First-principles data

Compound  Symmetry  Method  Volume [Å³ per atom]  expt.
Ir5In7  I4mm  r2SCAN  20  -
Ca3RhAg2  Cmmm  r2SCAN  23  -
Au$_{5}$Cu$_{6}$In  Cmmm  r2SCAN  15  -
IrMg$_{4}$RuSn$_{2}$  P-6m2  r2SCAN  19  -
C$_{2}$H$_{6}$Cl$_{3}$O$_{2}$Ta  P-1  r2SCAN+rVV10  13  volume = 13.59 Å³/atom (100 K, diffraction)
BrCs$_{2}$Se$_{2}$  C2/m  r2SCAN+rVV10  41  -
AgIn$_{2}$La$_{8}$  Immm  r2SCAN  32  -
Ca$_{2}$PRh  Amm2  r2SCAN  23  -